Computed values

[GGA-PBEsol] MgCd2ZnO4 in R3m, +3.6% shear strain between [0001] and [11-20] (remark: without LO-TO splitting): maximum zone-center phonon frequency (no LO-TO splitting) = 588 1/cm
[GGA-PBEsol] Ru2Al3 in P-3m1: average volume per atom = 15.2 A^3/atom
[LDA] Si₇C in Amm2, with the lattice vectors of Ge₇C: theoretical band gap Eg = 0.00 eV
[PET-OMat-S (machine-learned potential)] Cr3Si-type Nb₃Rh, uniaxial ε_[110] = +1%, ε⊥ = 0: lowest ω_opt(Γ) (< 0 if imaginary) = 115.3 1/cm
[GGA-PBEsol] strontium magnesium oxide Sr₃MgO in Pm-3m: electronic density of states near the Fermi level (within about 0.4 eV) = 0.705 states/eV per atom, highest zone-center phonon frequency of the computed cell = 194.1 1/cm
[SG4] GeB in Iba2, with the lattice vectors of GeC: theoretical band gap Eg = 0.00 eV
[r²SCAN] delafossite PdCoO₂ in R-3m (remark: doubtful: two programs disagree under PBEsol): unit-cell parameter c = 17.76 angstrom, avg. NN distance at the Pd site (2 neighbors) = 1.998 angstrom [lab value: a = 2.83, c = 17.73 Å (3R delafossite, 300 K)]
[SevenNet-0 (machine-learned potential)] cesium sodium molybdenum chloride CsNaMoCl₆ in P312 (remark: doubtful: it relaxed to a cell whose proportions differ from the given one's by over 8%): lowest ω_opt(Γ) (< 0 if imaginary) = 10.55 1/cm
[HSE06] ZrNiGe2 in P4/nmm: lowest ω_opt(Γ) (< 0 if imaginary) = 96.75 1/cm
[GGA-PBEsol] zirconium titanium nickel silicide ZrTi₂Ni₃Si₃ in P3m1 (remark: without LO-TO splitting): maximum zone-center phonon frequency (no LO-TO splitting) = 359 1/cm
[PBEsol+DMFT] vanadium telluride V₂Te in P4/nmm: theoretical band gap Eg = 0.00 eV
[rVV10] TiWSSe3 in P3m1: average volume per atom = 21.1 A^3/atom
[DD-r²SCANH] Y2H2SeS3 in Pm, +1.5% uniaxial strain along [010], other dimensions held: theoretical Eg^dir = 4.080 eV
[r²SCAN] ordered Cd₀.₇₅Zn₀.₂₅S in P-43m: highest zone-center phonon frequency of the computed cell = 299.1 1/cm
[LDA] beryllium arsenide Be₃As₂ in P6₃/mmc: theoretical Eg^dir = 1.883 eV
[AM05] rock-salt ZnO in Fm-3m, +0.5% uniaxial strain along [001]: E(ε) − E(0) = 0.094 meV atom⁻¹, axial stress under uniaxial loading (tensile positive) = 0.586 GPa
[HSE06] SrLa₂S₂F₄ in I4/mmm, (001)-plane biaxial strain: +1%, cell clamped out of plane: theoretical band gap Eg = 2.77 eV
[r²SCAN] 10H-SiC in P3m1, -1% [0001] uniaxial strain: cell parameter a = 3.081 angstrom, unit-cell parameter c = 24.93 angstrom, density = 3.249 g cm⁻³, average nearest-neighbor distance = 1.877 angstrom, shortest Si–neighbor distance in the first coordination shell = 1.875 angstrom, largest Si–ligand distance in the first coordination shell = 1.884 angstrom [lab value: unstrained SiC (10H, P3m1): a = 3.08, c = 25.18 Å; unstrained SiC (phase not stated): density 3.2 g/cm³ (fiber)]
[PET-OMAD-S (machine-learned potential)] Ta-Rh-Ni compound TaRhNi₂ in P4/mmm: elastic constant C44 = 135.5 GPa, Voigt-Reuss-Hill Poisson ratio ν_VRH = 0.294, longitudinal sound speed in the polycrystalline material = 5.368 km s⁻¹, polycrystalline transverse sound velocity = 2.899 km s⁻¹, elastic-constant Debye temperature TD = 412.6 K
[HSE06] zirconium carbide ZrC₂ in P6/mmm, with the lattice vectors of ZrB₂: electronic density of states near the Fermi level (within about 0.2 eV) = 0.273 states/eV per atom, Fermi velocity averaged over the Fermi surface = 9.383 10⁵ m/s
[GGA-PBEsol] cadmium mercury zinc selenide Cd₂Hg₂ZnSe₅ in R3m: average volume per atom = 27.2 A^3/atom
[r²SCAN] titanium copper silicide Ti₃Cu₄Si₂ in P-62m, with the lattice vectors of Ti₃Cu₄Ge₂ (remark: doubtful): electrical resistivity at 300 K = 79.3 μΩ-cm
[optB88-vdW] Ni2In in Fd-3m: enthalpy of formation = 0.03 eV atom⁻¹
[BEEF-vdW] Mg-La-Cu-Ag compound Mg₆La₄CuAg in Fmm2: average volume per atom = 27.2 A^3/atom